Within Stillinger-Weber (force field), zinc-blende GaN in F-43m (+0.5% uniaxial strain along [111]) (remark: without LO-TO splitting) is found to have a top zone-centre optical mode of 865 1/cm. Experimentally, unstrained GaN (F-43m) has a highest zone-centre phonon of 552 cm⁻¹.